tetragonal Ni2 Pt1 Zn1 [I-4m2, tetragonal] was studied in DFT-LDA, where its net spin moment equals 0.20 μB/atom.
Within DFT (PBEsol), tetragonal Ba1 Cu1 Fe1 O5 Y1 [P4mm, tetragonal] (+1% [001] uniaxial strain) (remark: not the ground state) is found to have a mean density of states in a window of roughly ±0.2 eV centred on EF of 0.229 states/eV per atom, a spin polarisation of the electronic states near the Fermi level of -14.07 %, a largest atomic spin magnetic moment of 3.245 μB, an energy relative to the unstrained structure of 0.345 meV atom⁻¹ and a σ (uniaxial, tension positive) of 0.929 GPa.
monoclinic Ga3 S1 Se1 [P2/m, monoclinic] was studied in DFT-LDA, where its E_f equals -0.40 eV/atom.
NiInAs [P4/nmm] was studied in r2SCAN meta-GGA, where its cell volume per atom equals 17.5 Å^3/atom.
Within PBEsol+SOC, ZrTiPbO2 [Cmcm] is found to have a mean density of states in a window of roughly ±0.4 eV centred on EF of 0.626 states/eV per atom, a largest atomic spin magnetic moment of 0.767 μB and a largest single-atom μ_orb (magnitude) of 0.021 μB.
orthorhombic C1 N3 Nb4 [Fmm2, orthorhombic] was studied in r²SCAN+SOC, where its calculated band-gap energy equals 0.00 eV.
cubic Co1 Ge1 Mn2 [F-43m, cubic] (+1.5% [001] uniaxial strain) was studied in r2SCAN meta-GGA, where its lowest zone-center optical phonon frequency (negative if imaginary) equals 154.0 cm^-1.
orthorhombic Co1 Fe1 Pt1 [Imm2, orthorhombic] was studied in DFT (PBEsol), where its bulk modulus B0 equals 229 GPa.
Within DFT-LDA, orthorhombic Hf1 O4 Sn1 [Pmmm, orthorhombic] (remark: doubtful: it includes the strain energy of another functional's geometry) is found to have an E_f of -2.95 eV/atom.
monoclinic Cd2 Hg1 Se3 [Cc, monoclinic] was studied in PET-OMat-S+D3(BJ) (machine-learned potential), where its cell volume per atom equals 29.0 Å^3/atom.
Within DFT (PBEsol), Cd2Hg2ZnSe5 [Cm] is found to have an E_f of -0.43 eV/atom.
tetragonal Au2 Si1 Te4 Zn1 [I-4, tetragonal] was studied in HSE06 hybrid DFT, where its electron band mass equals 0.06 m_e.
Sn3GeO8 [P-4m2] (at 2.5 GPa) was studied in r2SCAN meta-GGA (remark: without LO-TO splitting), where its highest optical phonon frequency at Γ equals 809 cm^-1.
Within PET-MAD-S 1.6+D3(BJ) (machine-learned potential), trigonal ordered Ga0.5Al0.5Te0.125Se0.875 [P3m1, trigonal] (+1% [11-20] uniaxial strain) is found to have an energy relative to the unstrained structure of 0.658 meV atom⁻¹ and a σ (uniaxial, tension positive) of 0.836 GPa.
Within r²SCAN+D3(BJ), orthorhombic Cl7 Rb1 Sc2 [Cmmm, orthorhombic] ((001) in-plane biaxial strain of -3%) is found to have an energy relative to the unstrained structure of 17.07 meV atom⁻¹ and a mean biaxial stress (tension positive) of -3.755 GPa.
monoclinic ordered InP0.6As0.4 [Cm, monoclinic] (under 2 GPa pressure) was studied in HSE06 hybrid DFT, where its calculated band-gap energy equals 1.17 eV. Measurements on InP0.6As0.4 (alloy, F-43m) find a band gap of 0.93 eV (film, 4 K, photoluminescence).